Al$_3$Hf$_2$C$_3$N [P6$_3$/mmc, no. 194]
functional: DFT-PBE
atomic volume: 11.6 Å3/atom

baddeleyite (ZrO$_2$)
functional: DFT-HSE06
theoretical direct gap E$_g$^dir: 5.26 eV
experimental value: smallest direct gap = 5.3 eV (monoclinic, electron energy loss spectroscopy)

monoclinic MnLiO$_2$ [C2/m, no. 12]
functional: r2SCAN+U+rVV10
max. atomic moment: 3.29 μ_B
magnetic polarization J: 0.00 T
magnetic energy difference ΔE = E$_{other}$ − E$_{FM}$ (lowest-energy other order): -59 meV per magnetic atom
experimental value: MnLiO2 (Pmmn): ordered moment = 3.69 μB (for Mn, 11 K, neutron powder diffraction)

Bi4Th3O8S4 [I4/mmm]
functional: r2SCAN+rVV10
remark: or more
effective electron mass m$_n$* in the direction of largest mass: 50 m₀
effective hole mass m$_h$* along the direction of largest mass: 50 m₀

manganese cobalt germanide (Mn$_5$Co$_8$Ge$_3$) [Pm-3m, no. 221]
functional: DFT-r2SCAN
crystallographic density D$_x$: 8.71 g cm⁻³
E$_{coh}$: 4.33 eV atom⁻¹
density of states at the Fermi level: 0.35 per eV per atom

GeTe [P-43m]
functional: DFT-HSE06
theoretical energy band gap: 0.42 eV
experimental value: GeTe (amorphous): optical gap = 0.7 eV (amorphous)

Hf2Os3Si [P63/mmc]
functional: DFT-r2SCAN
atomic volume: 16.0 Å3/atom

Cs2CoPdF6 [I4/mmm]
functional: r2SCAN+rVV10
magnetic moment per atom: 0.10 μB per atom

magnesium technetium oxide (Mg$_2$TcO$_4$) [C2/c, no. 15]
functional: DFT-r2SCAN
magnetic moment per atom: 0.00 μB per atom

Na$_4$SiSe$_2$S$_2$ [P2$_1$2$_1$2, no. 18]
functional: DFT-PBE
E$_{form}$: -1.02 eV atom⁻¹

europium niobium molybdenum nitride (Eu$_2$NbMoN$_4$) [Pmma, no. 51]
functional: DFT-PBE
atomic volume: 12.5 Å3/atom

yttrium ruthenium germanide (YRu$_2$Ge$_2$) [I4/mmm, no. 139]
functional: DFT-r2SCAN
magnetic moment per atom: 0.00 μB per atom

TiLaBaKO$_5$ [P4/nmm, no. 129]
functional: DFT-r2SCAN
crystallographic density D$_x$: 5.16 g cm⁻³
E$_{coh}$: 5.92 eV atom⁻¹

Hf2Fe3Si [P63/mmc]
functional: DFT-r2SCAN
atomic volume: 14.2 Å3/atom

iron iridium sulfide (FeIrS$_4$) [P2$_1$/c, no. 14]
functional: DFT-r2SCAN
crystallographic density D$_x$: 7.30 g cm⁻³
energy above the lowest-energy combination of other phases: 82 meV/atom
E$_{coh}$: 4.37 eV atom⁻¹
density of states at the Fermi level: 0.53 per eV per atom

PdSi2Se5 [Pm]
functional: DFT-HSE06
theoretical energy band gap: 1.39 eV

C14 Ru$_2$Gd
functional: DFT-r2SCAN
magnetic moment per atom: 2.08 μB per atom
experimental value: saturation moment per atom = 2.12 μB (C14)

Ce7O12 [R-3]
functional: DFT-r2SCAN
magnetic moment per atom: 0.21 μB per atom

uranium cobalt germanide (UCo$_2$Ge$_2$) [I4/mmm, no. 139]
functional: DFT-r2SCAN
atomic volume: 16.0 Å3/atom
experimental value: volume = 15.81 Å³/atom (diffraction)

SrHf2TaN5 [Cm]
functional: DFT-PBEsol
E$_{form}$: -1.42 eV atom⁻¹

Pt$_4$Rh$_2$GeSi [Cm, no. 8], ISPIN = 1
functional: DFT-r2SCAN
K$_0$: 221 GPa

SrMoO3 [P21/m]
functional: r2SCAN+U+rVV10
magnetic moment per atom: 0.00 μB per atom

CdI2-type VCl2 [P-3m1]
functional: a test of r2SCAN+U+rVV10's magnetic order (no splitting calculated)
mean altermagnetic spin-splitting energy calculated with the HSE06 hybrid functional: 0.000 eV

Si [P4$_1$2$_1$2, no. 92], ISPIN = 1
functional: DFT-r2SCAN
modulus of elasticity in shear: 57 GPa
modulus of elasticity in tension: 142 GPa
experimental value: Si (Fd-3m): shear modulus = 67 GPa (polycrystal, 298 K), Young's modulus = 160 GPa (298 K)

sodium nickel fluoride (NaNiF$_4$) [P2$_1$/c, no. 14]
functional: DFT-HSE06
theoretical energy band gap: 3.12 eV

Y2Mo2O5 [P42/m]
functional: r2SCAN+U
E$_{form}$: -2.69 eV atom⁻¹

titanium iridium boride (Ti$_2$IrB$_2$) [P4/mbm, no. 127]
functional: DFT-r2SCAN
theoretical energy band gap: 0.00 eV

WTeO5 [Pc]
functional: DFT-r2SCAN
atomic volume: 14.4 Å3/atom

Rb$_2$CN$_2$ [C2/m, no. 12]
functional: r2SCAN, at 300 K with vibrations
r2SCAN volume at room temperature including vibrational effects: 21.23 Å3/atom

RbAlS2 [C2/c]
functional: HSEsol
atomic volume: 27.8 Å3/atom

copper iron oxide (CuFe$_2$O$_4$) [P4$_1$22, no. 91]
functional: DFT-r2SCAN
atomic volume: 10.4 Å3/atom

K$_2$GeSe$_3$ [P-1, no. 2]
functional: r2SCAN+rVV10
theoretical direct gap E$_g$^dir: 2.13 eV